Simulation summary

GeSi3O8 in Cmmm by PW91 → theoretical widest DOS gap near the Fermi level EF 3.939 eV, theoretical HOMO-LUMO energy gap ΔEHL 3.939 eV
bismuth selenide iodide in Pnma, no. 62, (010) facet, 6.3 Å thin film by PBE → EA 4.08 eV [experimental value: BiSeI (Pnma): electron affinity = 4.1 eV (film, UPS ionisation energy minus the measured optical gap)]